We ran r2SCAN with HSE06 band edges on V_F in K3(CO3)F [R-3c, #167] and found that its E(+/0) - E_VBM is 3.83 eV, its E_CBM - E(+/0) is 2.04 eV, its E(0/-) - E_VBM is 5.77 eV and its E_CBM - E(0/-) is 0.10 eV.

We ran r2SCAN on lanthanum iron gallium sulfide (La3FeGaS7) [P63, #173] and found that its V/N is 22.9 A^3/atom. Measurements on it find a volume of 22.52 Å³/atom (173 K, diffraction).